DFT results

With G0W0 from r²SCAN (with r²SCAN's spin-orbit coupling added), we obtain for triclinic BaSiB2O6 (space group #1) a smallest direct bandgap in single-shot GW (G₀W₀) with spin–orbit effects of 9.04 eV and a lowest direct bandgap relative to the fundamental bandgap (one-shot GW with spin-orbit interaction) of 0.10 eV.
With DFT (LDA), we obtain for trigonal Pd2Ru (space group #164) a crystallographic density Dx of 12.57 g/cm³ and a D(EF) of 1.78 per eV per atom.
Calculations on trigonal PdK2C2 (space group #164) with DD-r²SCANH with spin-orbit coupling yield an offset of the lowest direct gap above the band gap computed with DD-r²SCANH of 0.03 eV.
With r²SCAN+U, we obtain for double perovskite ReMn2NiO6 a crystallographic density Dx of 7.13 g/cm³ and an energy relative to competing phases of 43 meV atom⁻¹.
With DFT-r2SCAN, we obtain for tetragonal Ga3Au3Ca2Ge2 (space group #115) a crystallographic density Dx of 8.39 g/cm³, a cohesive energy Ec of 3.56 eV per atom and a D(EF) of 0.26 per eV per atom.
With DFT-HSE06, we obtain for Cu2MgI4 (space group I-42m) a theoretical electronic band gap of 3.41 eV.
With DFT-HSE06, we obtain for monoclinic ReMnSm2O6 (space group #14) (remark: 4f moments left out) a magnetic moment per atom of 0.20 μ_B/atom.
Calculations on orthorhombic Pt3K2S4 (space group #69) with DFT-HSE06 yield a theoretical smallest valence-to-conduction band separation at the same k-point of 2.45 eV.
With r²SCAN+U, we obtain for tetragonal RuFeSr2O6 (space group #127) a largest site-resolved magnetic moment of 3.83 μB, a μ_0M_s of 0.00 T, an absolute DOS spin polarization at EF of 0.0 % and an energy by which FM order is favored over the best competing order of -27 meV per magnetic atom.
With DFT-r2SCAN, we obtain for K3AgO2 (space group P42/mcm) a cell volume per atom of 20.1 Å³/atom. Experiment gives K3AgO2 (P212121) a volume of 21.24 Å³/atom (diffraction).
Calculations on perovskite KNiF3 (space group Pm-3m) with DFT-HSE06 yield a cell volume per atom of 13.1 Å³/atom.
Calculations on tetragonal ReKO4 (space group #121) with DFT-HSE06 yield a theoretical smallest valence-to-conduction band separation at the same k-point of 5.69 eV.
Calculations on CrOF (space group P21/c) with r²SCAN+U yield a cell volume per atom of 10.5 Å³/atom.
With DFT-r2SCAN, we obtain for tetragonal ScLa2Ge2 (space group #127) a heat of formation of -0.88 eV per atom.
With r²SCAN+rVV10, we obtain for hexagonal Mo3CaN6 (space group #193) a cell volume per atom of 13.0 Å³/atom.
Calculations on trigonal ZrNdB2S (space group #156) with DFT-PBE yield a cell volume per atom of 15.1 Å³/atom.